HSE06 predicts that LiInSe2 (I41/amd) has a theoretical least direct gap of 1.77 eV and a theoretical band gap with spin-orbit coupling of 1.11 eV. In experiments on LiInSe2 (Pna21), the band gap is 2.8 eV (295 K, optical absorption). In experiments on LiInSe2 (orthorhombic, Pna21), the band gap is 2.86 eV (direct).

r2SCAN predicts that the (100) surface of CaPd₃Se₄ (No. 223) has a work function of 4.31 eV.

r2SCAN gives the (102) surface of CeHf₃O₈ (No. 2) a surface energy of 1.26 J/m².

the study of a defect (r²SCAN, against HSE06's band edges) predicts that a substitutional Ag impurity at the Sr site in O₆PtSr₄ (No. 167) has a defect's formation energy in mid-gap, under the growth that favours it of -0.29 eV.

a hydrogen-like model (on r²SCAN's band mass) predicts that a substitutional F impurity at the O site in OSiSr₃ (No. 176) (remark: a hydrogen-like estimate) has a F's donor level below the conduction-band bottom, by HSE06 of 0.01 eV and a defect's deepest level by HSE06, from the nearer band edge of 0.01 eV.

r2SCAN predicts that ZnSn(BO3)2 (R-3) has a net moment of 0.00 μB per atom.

the study of a defect in DD-RSH-CAM (with r²SCAN+rVV10's lattice and size correction) predicts that interstitial H in lanthanum stannate (No. 227) has an interstitial hydrogen's donor level below the conduction-band bottom, by DD-RSH-CAM of 0.97 eV, a defect's acceptor level by DD-RSH-CAM, above the valence-band top of 4.72 eV, a defect's deepest level by DD-RSH-CAM, from the nearer band edge of 0.97 eV and a formation energy of interstitial H⁺ at the valence-band top, from H2 gas, by DD-RSH-CAM of -2.76 eV.

r2SCAN predicts that B₃₀Ba₇ (No. 123) has a net moment of 0.00 μB per atom.

r²SCAN+rVV10 predicts that KTaWMoSe6 (P-6) (no spin) has a theoretical band gap of 1.18 eV.

r2SCAN predicts that CoLaSi₃ (No. 107) has a density of 5.60 g/cm³, an energy above competing phases of -5 meV/atom, a cohesive energy of 5.15 eV/atom and a states at Fermi level of 0.37 per eV per atom.

GW (G₀W₀@r²SCAN) predicts that Ca₈Ga₁₂O₂₇ (No. 160) (start: r²SCAN) has a theoretical band gap of 5.61 eV.

r2SCAN gives Hf₂LaN₁₀Ta₂Y₃ (No. 1) an energy of formation of -1.72 eV per atom.

G0W0 with spin-orbit coupling predicts that CaMgSe₂ (No. 227) has a theoretical band gap of 4.16 eV.

r2SCAN gives orthorhombic calcium zirconium trioxide (No. 62) a density of 4.62 g/cm³, an energy above competing phases of -20 meV/atom and a cohesive energy of 6.84 eV/atom. In experiments on it, the density is 4.621 g/cm³ (perovskite type, X-ray cell volume).

RPBE gives the (101) surface of Rh2SnTe (Pmn21) (remark: on the Te side of (101), nearest to Rh) a barrier to splitting gaseous H2 in RPBE of 0.22 eV and a transition-state energy for splitting H2 in RPBE of 0.22 eV.

r2SCAN gives RhBi2 (P21/c) a net moment of 0.00 μB per atom.

r2SCAN gives YAg4SnSb2Te8 (C2/m) a net moment of 0.00 μB per atom.

r2SCAN gives BiGeSc (No. 63) a density of 7.34 g/cm³, an energy above competing phases of 193 meV/atom, a cohesive energy of 3.80 eV/atom and a states at Fermi level of 0.64 per eV per atom.

r2SCAN gives K₂MgPd₃S₂ (No. 164) an energy of formation of -0.73 eV per atom.

HSE06 predicts that Al₃HNa₄O₁₄Si₃ (No. 9) has a theoretical least direct gap of 4.98 eV.

r2SCAN gives CeN₂Pm (No. 166) a density of 7.92 g/cm³, an energy above competing phases of -4 meV/atom and a states at Fermi level of 0.52 per eV per atom.

r2SCAN gives full-Heusler AlCo₂Mn a volume of 11.3 Å³ per atom.

band alignment in G0W0 (on r²SCAN's bands) predicts that the (001) surface of MoO₇SnTi (No. 14) has an ionisation energy by G0W0 of 9.28 eV and an electron affinity by G0W0 at the most stable face of 6.25 eV.

r2SCAN predicts that Cs3ZnBr5 (I4/mcm) has an energy of formation of -1.77 eV per atom.

r²SCAN+rVV10 gives RaCO3 (Pbcm) a volume of 16.3 Å³ per atom.

r²SCAN+rVV10 gives K₂O₃Os (No. 71) a net moment of 0.00 μB per atom.

r²SCAN+rVV10 gives Br₂C₁₆Ca₃ (No. 166) a density of 2.84 g/cm³, an energy above competing phases of 35 meV/atom, a cohesive energy of 6.70 eV/atom and a states at Fermi level of 0.14 per eV per atom.

r2SCAN predicts that the (101) surface of CuInPt₂ (No. 123) has a work function of 4.65 eV.

r2SCAN predicts that BaMn4FeGeP2 (P4/mmm) has a surface energy of the lowest termination of the easiest face of 0.69 J/m² and a work function of the lowest termination of the easiest face of 1.66 eV.

r2SCAN predicts that the (021) surface of ThAuH (Cmcm) has a work function of 3.91 eV.

r2SCAN gives O₆SnTi₂ (No. 15) an energy of formation of -2.82 eV per atom.

r2SCAN predicts that Ca₇Ge₆Zn₄ (No. 65) has a net moment of 0.00 μB per atom.